Calculated properties

IrRu3 [C2/m] | vdW-DF-C09 | average DOS within approximately ±0.2 eV of the Fermi level: 0.970 states/eV per atom | mean Fermi speed: 6.296 10⁵ m/s
SnHfS2Se2 [C2/m] | r2SCAN+D3(BJ) | formation enthalpy: -1.07 eV atom⁻¹
SnMoS4, two-dimensional structure, +3.2% in-plane biaxial strain | HSE06 | computed smallest direct gap: 0.473 eV
CuCoPtPd [Pmmm] | PBEsol | atomic volume: 13.0 A^3/atom
CsRbNbCl4Br2 [I-4m2] | r²SCAN | atomic volume: 31.3 A^3/atom
NbMoPtAl5 [Pmm2] | PBEsol | lowest zone-center optical phonon frequency (negative if imaginary): 106.9 cm-1
Bi2Sb2SeTe5 [Cm] | PBEsol+D3 | computed band-gap energy: 0.25 eV
InSnBi [Pnma], +1% biaxial strain in the (010) plane | revTPSS | computed band-gap energy: 0.00 eV
wurtzite InAs [P63mc] | PET-OMat-S (machine-learned potential) | atomic volume: 29.7 A^3/atom; vs experiment: InAs (F-43m): volume = 27.79 Å³/atom (diffraction)
SnZrVTe6 [Cm] | rVV10 | formation enthalpy: -0.37 eV atom⁻¹
Cu2HgGeS4 [Pmn21], at 12 GPa | HSE06 | computed smallest direct gap: 1.694 eV | optical transition energy (median): 6.594 eV; vs experiment: Cu2HgGeS4 (high-temperature orthorhombic, Pmn21) at ambient pressure: band gap = 1.6 eV
NbS2 [Pa-3] | LDA | atomic volume: 17.8 A^3/atom
ordered Ge0.125Si0.875 [P-4m2] | PBE0@PBE | computed smallest direct gap: 1.808 eV
Ti2Cr [I4/mmm], biaxially strained by -1.5% in the (001) plane | MACE-MPA-0 (machine-learned potential) | energy difference ΔE with respect to the unstrained lattice: 4.269 meV per atom | average in-plane stress (σxx + σyy)/2 (tensile > 0): -3.157 GPa
MoMnCrO6 [P312] | SCAN+rVV10 (remark: not the ground state; doubtful: it includes the strain energy of another functional's geometry) | formation enthalpy: -2.25 eV atom⁻¹
PbMn2F6 [P-31m], without spin polarization | r²SCAN | atomic volume: 13.7 A^3/atom
Ga4BP5 [I-4m2] | PBEsol | single-crystal elastic constant C13: 65.85 GPa | single-crystal elastic constant C33: 164.6 GPa | single-crystal elastic constant C44: 74.49 GPa | ν_VRH: 0.238 | Vickers hardness predicted by an empirical model: 9.178 GPa | longitudinal sound speed in the polycrystalline material: 6.604 km s⁻¹
Nb2Ni [P4/nmm], lattice fixed to that of Nb2Pd | PBEsol | average DOS within approximately ±0.2 eV of the Fermi level: 1.037 states/eV per atom
Sc5Co4Ga [P4/mmm] | TASK | magnetization M: 0.15 μB/atom
VPd7 [Fm-3m] | PBEsol (remark: without LO-TO splitting) | highest-frequency Γ mode without LO–TO splitting: 244 cm-1
Sc2ZnSb4 [P-4m2], -0.8% biaxial strain in the (001) plane | vdW-DF2 (remark: doubtful: the k-mesh, or the interpolation on it, may be too coarse) | average DOS within approximately ±0.2 eV of the Fermi level: 0.380 states/eV per atom
L12 PtNi3, under +1.2% shear between [110] and [001] | r²SCAN (remark: doubtful: the cells may be in different spin or electronic states, so their differences needn't come from the stated change) | average DOS within approximately ±0.2 eV of the Fermi level: 1.206 states/eV per atom | mean Fermi speed: 2.970 10⁵ m/s | degree of spin polarisation around EF: -74.18 % | energy difference ΔE with respect to the unstrained lattice: 0.116 meV per atom | shearing stress (τ): 1.220 GPa
CaIr2Ga2 [P4/mbm] | PET-MAD-S 1.6 (machine-learned potential) (remark: without LO-TO splitting) | highest-frequency Γ mode without LO–TO splitting: 298 cm-1
Cu2Ge [Fm-3m] | HSE06 | average DOS within approximately ±0.2 eV of the Fermi level: 0.311 states/eV per atom | mean Fermi speed: 12.72 10⁵ m/s